DFT results

Calculations on Zr₄Ag₃In (P4/mmm, #123) with HSE06 yield a formation energy of -0.07 eV/atom.

With LDA, we obtain for InAl₄P₄Sb (R3m, #160) a volume of 22.5 Å³/atom.

Calculations on HfW3B4 (Pmm2) with HSE06 yield a density of states within about 0.2 eV of the Fermi level of 0.265 states/eV per atom.

With r2SCAN, we obtain for cobalt digermanide (CoGe₂) (I4/mcm, #140) a density of states within about 0.4 eV of the Fermi level of 0.421 states/eV per atom, a Drude plasma energy (mean over directions) of 4.913 eV, a Drude plasma energy (in the basal plane) of 5.278 eV, a Drude plasma energy (along c) of 4.087 eV, a resistivity times mean free path, ρλ (mean over directions) of 12.67 10⁻¹⁶ Ω m² and a resistivity times mean free path, ρλ (in the basal plane) of 11.19 10⁻¹⁶ Ω m².

With HSE06, we obtain for Cs₂KInBr₃Cl (Pm, #6) a calculated band gap of 3.80 eV.

Calculations on scandium dioxide (ScO₂) (C2/m, #12) (+3% axial strain in the [100] direction) with r2SCAN (remark: without LO-TO splitting) yield a highest zone-center phonon of 947 cm-1.

Calculations on MgCaAuAg (F-43m) with MS0 yield a volume of 21.0 Å³/atom.

Calculations on K2ThBr6 (P-31m) (-2% uniaxial strain along [11-20]) with rVV10 yield a calculated smallest direct gap of 3.848 eV.

With r2SCAN, we obtain for MgPd₃Pt₂ (P-3m1, #164) a density of states within about 0.2 eV of the Fermi level of 0.813 states/eV per atom.

Calculations on Ca₂Rh₃P (R-3m, #166) with r2SCAN yield a density of 6.958 g/cm³, a mean distance to the nearest neighbour of 2.610 Å, a lattice constant a of 5.488 Å, a lattice constant c of 11.53 Å and a mean distance from the P site to its 6 nearest neighbours of 2.490 Å.

With r²SCAN+D3(BJ), we obtain for 1T-tantalum diselenide (-1.6% axial strain in the [11-20] direction) a volume of 21.8 Å³/atom. Experimentally, unstrained TaSe2 (P63/mmc) has a volume of 21.75 Å³/atom (diffraction).

With r²SCAN+D4, we obtain for Ca₂Zn₂S₃Se (Pm, #6) a hole mass (harmonic mean over directions) of 0.608 m_e.

With optPBE-vdW, we obtain for LiTiRuSb (F-43m, #216) a calculated band gap of 0.89 eV.

Calculations on calcium thioaluminate (CaAl₂S₄) (Cccm, #66) with DD-RSH-CAM yield a calculated smallest direct gap of 5.693 eV. Measurements on CaAl2S4 (Fddd) find a band gap of 4.63 eV (single crystal, 300 K, optical energy gap).

Calculations on Y2ScGaN4 (Pmmm) with vdW-DF3-opt1 yield a calculated band gap of 0.43 eV.

Calculations on TiMo₂Cu (F-43m, #216) with vdW-DF-cx (remark: doubtful: it includes the strain energy of another functional's geometry) yield a formation energy of 0.06 eV/atom.